First-principles data

We ran HSE06 on BaNiCu2 (R3m) and found that its elastic constant C13 is 18.25 GPa, its elastic constant C33 is 92.56 GPa, its elastic constant C44 is 8.13 GPa and its Voigt-Reuss-Hill Poisson ratio ν_VRH is 0.329.
We ran GFN1-xTB (tight binding) on GeSi2 (P-3m1) ((0001) plane strained biaxially by -3%) and found that its volume per atom is 21.9 A^3/atom.
We ran PBEsol on BaIrSiO6 (P312) (-1% strain applied along the [11-20] axis) and found that its N(E) within ~0.2 eV of EF is 0.615 states/eV per atom, its spin polarisation in the vicinity of the Fermi level is 28.08 % and its maximum local spin moment is 0.560 Bohr magnetons.
We ran mTASK on MgCdSSe (P3m1) and found that its computed direct gap Eg,dir is 3.406 eV.
We ran PBEsol on FrScSe2 (R-3m) and found that its Debye temperature from elastic constants is 220.4 K.
When In2SbAs (P4/mmm) is calculated with SCAN+rVV10, the N(E) within ~0.4 eV of EF is 0.527 states/eV per atom and the ΔE_mix vs. Fm-3m InAs and Fm-3m InSb is 43.80 meV atom⁻¹.
We ran r2SCAN on Nb10CoRh (C2/m) (-3% biaxial strain in the (100) plane) and found that its lowest zone-center optical phonon frequency (negative if imaginary) is 79.41 cm^-1.
We ran PBEsol on PdAuIn4 (P4/mmm) and found that its formation energy from the elements is -0.33 eV per atom.
We ran BEEF-vdW on SrCO3 (Imm2) and found that its volume per atom is 14.4 A^3/atom. Measurements on SrCO3 (Pnma) find a volume of 12.95 Å³/atom (diffraction).
We ran PBEsol on barium bismuth oxide (BaBiO3) (R3) and found that its low-frequency dielectric constant is 22.2. In experiments on BaBiO3 (C2/m), the static permittivity is 30.4.
When Ca4LaB3O10 (Cm) (under 2.5 GPa) is calculated with PBEsol, the mean high-frequency relative permittivity is 3.311 and the directionally averaged long-wavelength refractive index is 1.819.
When Fe2AlSi2 (P-3m1) is calculated with r2SCAN, the formation energy from the elements is -0.11 eV per atom.